PET-MAD-S 1.6 (machine-learned potential) predicts that ordered Ga0.5Al0.5N (space group R-3m) (+1% biaxial strain parallel to (0001)) has an atomic volume of 8.9 Å³/atom.

DFT (LDA) gives WMoSeTe3 (space group P3m1) an atomic volume of 22.9 Å³/atom.

PBE+D3(BJ) gives 1T-HfSe2 (space group P-3m1) (-1.5% biaxial strain in the (0001) plane) (remark: without LO-TO splitting) a highest Γ-point phonon frequency of 228 cm^-1.

r2SCAN+rVV10 gives TiMoN2 (space group R3m) a density of states N(E) averaged over approximately EF ± 0.2 eV of 0.519 states/eV per atom and a Fermi velocity averaged over the Fermi surface of 2.503 10⁵ m/s.

DFT-PBEsol predicts that Ag2BaSe2 (space group I4/mmm) has an atomic volume of 23.8 Å³/atom.

MACE-MPA-0 (machine-learned potential) predicts that TiMg2SiO6 (space group R3) (-3.6% strain applied along the [0001] axis) has an atomic volume of 9.6 Å³/atom.

vdW-DF2 predicts that AuSb2 (space group Pa-3) has a density of states N(E) averaged over approximately EF ± 0.4 eV of 0.522 states/eV per atom.

DFT-r2SCAN gives GaAl2B3N6 (space group P3m1) a hole eff. mass (directional harmonic avg.) of 0.708 m0.

DFT-r2SCAN gives SnSc2CdO6 (space group P-6m2) (under an applied pressure of 9 GPa) a lattice parameter along the a axis of 3.495 Å, a lattice parameter c of 11.75 Å, a volumetric mass density of 5.573 g/cm3 and a mean nearest-neighbor separation of 2.016 Å.

PBE0@PBE gives Hf2PbCaO6 (space group P4/mmm) a calculated min. direct gap of 5.181 eV.

PBE+U predicts that NaMn3Fe2O8 (space group R3m) has an E_f of -1.81 eV/atom.

DFT-PBE gives GeSi2N4 (space group Imma) a lattice parameter along the a axis of 5.623 Å, a lattice parameter b of 5.643 Å, a lattice parameter c of 7.967 Å, a volumetric mass density of 4.856 g/cm3, a mean nearest-neighbor separation of 1.838 Å and a minimum distance from Si to its nearest neighbors of 1.788 Å.

DFT-PBE gives Ge5HfN8 (space group F-43m) an E_f of -0.12 eV/atom.

rev-vdW-DF2 gives WMoO6 (space group Pm) (+2% biaxial strain in the (001) plane, other dimensions held) a strain energy of 9.026 meV per atom and a direction-averaged in-plane stress σip (positive for tension) of 5.727 GPa.

LAK predicts that Au8S (space group F-43m) has a density of states N(E) averaged over approximately EF ± 0.2 eV of 0.125 states/eV per atom.

PBE+D3(BJ) gives ordered TiCl1.5I1.5 (space group Pm) (+2.25% strain applied along the [010] axis) a magnetic moment of 0.00 μB/atom.

DFT-PBEsol gives GaInNSb (space group R3m) (remark: doubtful) a Fermi velocity averaged over the Fermi surface of 4.115 10⁵ m/s.

DFT-PBEsol gives NbP (space group P-6m2) (-0.75% biaxial strain parallel to (10-10)) a lowest zone-centre optic mode frequency (negative when imaginary) of 354.5 cm^-1.

PET-OMAD-S (machine-learned potential) predicts that Al7CuW2Ta (space group Cm) has a lowest zone-centre optic mode frequency (negative when imaginary) of 98.98 cm^-1.

PET-OMAD-S (machine-learned potential) gives RbKTiCl6 (space group F-43m) an atomic volume of 26.3 Å³/atom.

PET-OMat-S (machine-learned potential) gives rhombohedral BiFeO3 (space group R3c) (+1.2% biaxial strain in the (0001) plane) an atomic volume of 13.1 Å³/atom. Measurements on unstrained BiFeO3 (R3c) find a volume of 12.47 Å³/atom (295 K, diffraction).

DFT-PBEsol predicts that Mg2SnSiN4 (space group I-4) (+1.5% biaxial strain in the (001) plane) has a calculated bandgap of 2.06 eV.

vdW-DF-cx gives Hf3SrBa2O9 (space group Cmmm) a calculated bandgap of 3.52 eV.

MACE-MPA-0 (machine-learned potential) gives Ni3PtSiGe3 (space group Pm) an E_f of -0.40 eV/atom.

DFT-PBE gives GaMgTe2I (space group P2/m) (lattice parameters set to MgInTe2I values) a calculated bandgap of 0.00 eV.

PET-OMat-S (machine-learned potential) gives Sn3As4 (space group P-43m) an incompressibility of 37 GPa.

DFT-PBEsol predicts that ordered CdS0.25Te0.75 (space group Pmm2) (remark: doubtful) has a hole eff. mass (directional harmonic avg.) of 0.137 m0.

GW (G0W0@PBE) predicts that ordered Sn0.25Si0.75 (space group P-4m2) (+1% biaxial strain parallel to (110)) has a calculated bandgap of 0.52 eV.

DFT-r2SCAN predicts that BaSrTi2O6 (space group Amm2) (-1.2% biaxial strain in the (001) plane) has a strain energy of 4.264 meV per atom and a direction-averaged in-plane stress σip (positive for tension) of -4.683 GPa.

DFT-r2SCAN gives Al2GaB3P6 (space group P3m1) an electron band mass of 0.40 m0.

PET-MAD-S 1.6 (machine-learned potential) predicts that ordered Si0.5Ge0.5 (space group P3m1) (+2% (10-10) biaxial strain, out-of-plane dimension fixed) (remark: without LO-TO splitting) has a highest Γ-point phonon frequency of 468 cm^-1. When Si0.5Ge0.5 (diamond-type random alloy, Fd-3m) is measured, the highest zone-centre phonon is 490 cm⁻¹ (film, 300 K, Raman scattering).

DFT-PBEsol predicts that ZrMoN2 (space group P4/mmm) (lattice parameters set to HfZrN2 values) has a density of states N(E) averaged over approximately EF ± 0.2 eV of 0.691 states/eV per atom, a Fermi velocity averaged over the Fermi surface of 4.632 10⁵ m/s, a Hill-averaged shear modulus GH of 94.59 GPa, a Young's modulus (Voigt–Reuss–Hill average) of 249.1 GPa, an elastic constant C11 of 331.7 GPa and an elastic constant C12 of 235.6 GPa.